First-principles data

Calculations on rhombohedral Li2TaNbO6 (R3) with LAK yield a calculated maximum gap around the Fermi energy of 4.210 eV and a calculated HOMO-LUMO energy gap ΔEHL of 4.210 eV.
Calculations on P-site O (O_P) (next to 4 In) in tetragonal In2GaP3 (I-4m2) (on 1 of 15 sublattice sites) with DFT-PBEsol yield a calculated maximum gap around the Fermi energy of 0.587 eV and a calculated HOMO-LUMO energy gap ΔEHL of 0.000 eV.
Calculations on a neutral F interstitial in GeSi5 (P3m1) (24-atom cell) with DFT-PBEsol yield a calculated maximum gap around the Fermi energy of 0.523 eV and a calculated HOMO-LUMO energy gap ΔEHL of 0.000 eV.
With HSE03, we obtain for a neutral Ga vacancy (site 3 of 3) in Ga3AlS6 (Cm) (30-atom cell) a calculated maximum gap around the Fermi energy of 1.117 eV, a calculated HOMO-LUMO energy gap ΔEHL of 0.410 eV, a total spin magnetic moment of the cell of 1 Bohr magnetons and a maximum atom-resolved spin moment of 0.307 Bohr magnetons.
With DFT-r2SCAN, we obtain for a neutral O vacancy (site 2 of 4) in Al2SiO5 (Pnnm) (32-atom cell) a calculated maximum gap around the Fermi energy of 4.428 eV and a calculated HOMO-LUMO energy gap ΔEHL of 4.428 eV. In the lab, undoped Al2SiO5 (andalusite, Pnnm) shows a band gap of 9.2 eV (300 K, normal-incidence specular reflectance).
Calculations on In-site Sn (Sn_In) in CuAu-ordered InGaP2 (on 1 of 8 sublattice sites) with DFT-PBEsol yield a calculated maximum gap around the Fermi energy of 0.801 eV and a calculated HOMO-LUMO energy gap ΔEHL of 0.000 eV. Experiment gives InGaP2 (phase not stated) a band gap of 1.83 eV (p-type).
Calculations on a neutral O vacancy (next to 1 Nb and 1 Ta) in TaNbO5 (Pmc21) (28-atom cell) with DFT-PBE (remark: doubtful: the moment doesn't fit the electron count, so bands are partly filled on this k-mesh) yield a calculated maximum gap around the Fermi energy of 2.641 eV and a calculated HOMO-LUMO energy gap ΔEHL of 0.000 eV.
With HSE06@PBE, we obtain for S-site Sb (Sb_S) in trigonal mercury sulfide (P3_221) (on 1 of 12 sublattice sites) (remark: doubtful) a calculated maximum gap around the Fermi energy of 0.866 eV. When undoped HgS (α, P3121) is measured, the band gap is 2.03 eV (direct).
With HSE06@PBE, we obtain for a neutral Te vacancy (site 6 of 8) in Ge2BiSb3Te8 (Pm) (28-atom cell) a calculated maximum gap around the Fermi energy of 0.310 eV and a calculated HOMO-LUMO energy gap ΔEHL of 0.310 eV.
With mBJ, we obtain for Pb-site In (In_Pb) in matlockite PbFCl (12.5% In doping, -1.5% biaxial strain in the (001) plane) (remark: doubtful) a calculated maximum gap around the Fermi energy of 2.010 eV. When undoped PbFCl (P4/nmm) is measured, the band gap is 5.2 eV (single crystal, reflection spectroscopy).
Calculations on a neutral vacancy on the Se sublattice (V_Se) (site 1 of 4) in hexagonal WMo3Se8 (P-6m2) (simulation box of 36 atoms) with PBE+D3(BJ) yield a calculated maximum gap around the Fermi energy of 0.728 eV and a calculated HOMO-LUMO energy gap ΔEHL of 0.728 eV.
Calculations on rhombohedral In2PAs (R3m) with B3LYP yield a calculated maximum gap around the Fermi energy of 0.629 eV and a calculated HOMO-LUMO energy gap ΔEHL of 0.629 eV.
With PBEsol0, we obtain for GaN (Cmc21) (under -1.2% of biaxial strain in the (11-20) plane) a calculated maximum gap around the Fermi energy of 4.028 eV and a calculated HOMO-LUMO energy gap ΔEHL of 4.028 eV. In the lab, unstrained GaN (hexagonal (C6v)) shows a band gap of 3.5 eV (single crystal, direct).
With HSE06@PBE, we obtain for a neutral Ga-on-In antisite in InGa2AlO6 (R3) (40-atom cell) a calculated maximum gap around the Fermi energy of 4.264 eV and a calculated HOMO-LUMO energy gap ΔEHL of 4.264 eV.
Calculations on a neutral Se-on-S antisite (site 2 of 3) in W2S3Se (P3m1) (24-atom cell) with DFT (LDA) yield a calculated maximum gap around the Fermi energy of 0.746 eV and a calculated HOMO-LUMO energy gap ΔEHL of 0.746 eV.
Calculations on neutral Cu on the Se site (Cu_Se) in Cu3BiSe2O8Cl francisite (simulation box of 30 atoms) with HSEsol (remark: doubtful: the moment doesn't fit the electron count, so bands are partly filled on this k-mesh) yield a calculated maximum gap around the Fermi energy of 0.993 eV, a calculated HOMO-LUMO energy gap ΔEHL of 0.000 eV, a total spin magnetic moment of the cell of 4 Bohr magnetons and a maximum atom-resolved spin moment of 0.722 Bohr magnetons.
Calculations on F-site O (O_F) in orthorhombic lead(II) fluoride (Immm) (12.5% O doping, +1.6% biaxial strain in the (110) plane) with DFT-PBE yield a calculated maximum gap around the Fermi energy of 2.755 eV and a calculated HOMO-LUMO energy gap ΔEHL of 0.455 eV. In the lab, undoped PbF2 (Fm-3m) shows a band gap of 5.84 eV (298 K, reflectance).
With revTPSS, we obtain for Ta substituting for Sn in SnOS (P213) (1 in 8) a calculated maximum gap around the Fermi energy of 0.480 eV and a calculated HOMO-LUMO energy gap ΔEHL of 0.000 eV.
Calculations on Ge-site Al (Al_Ge) in hexagonal Ge3Si3N8 (P-6) (on 1 of 6 sublattice sites) with DFT-PBE (remark: doubtful: the moment doesn't fit the electron count, so bands are partly filled on this k-mesh) yield a calculated maximum gap around the Fermi energy of 2.968 eV and a calculated HOMO-LUMO energy gap ΔEHL of 0.000 eV.
With PBE+D3, we obtain for Li-site Ag (Ag_Li) in double perovskite Na2LiAlH6 (on 1 of 4 sublattice sites) a calculated maximum gap around the Fermi energy of 1.240 eV and a calculated HOMO-LUMO energy gap ΔEHL of 1.240 eV.
With PBE+D3(BJ), we obtain for a neutral Zn vacancy (site 2 of 2) in CdZn2O3 (P3m1) (24-atom cell) (remark: doubtful: the moment doesn't fit the electron count, so bands are partly filled on this k-mesh) a calculated maximum gap around the Fermi energy of 0.275 eV and a calculated HOMO-LUMO energy gap ΔEHL of 0.000 eV.
Calculations on tetragonal Sc2AlGaN4 (P4/mmm) with PBE0 yield a calculated maximum gap around the Fermi energy of 1.994 eV and a calculated HOMO-LUMO energy gap ΔEHL of 1.994 eV.
With SCAN, we obtain for neutral Se on the Mg site (Se_Mg) (site 2 of 4) in monoclinic Mg4Se3Te (Cm) (simulation box of 32 atoms) a calculated maximum gap around the Fermi energy of 1.402 eV and a calculated HOMO-LUMO energy gap ΔEHL of 1.402 eV.
With DFT-r2SCAN, we obtain for vacancy-ordered double perovskite rubidium hexabromostannate a calculated maximum gap around the Fermi energy of 2.387 eV and a calculated HOMO-LUMO energy gap ΔEHL of 1.679 eV.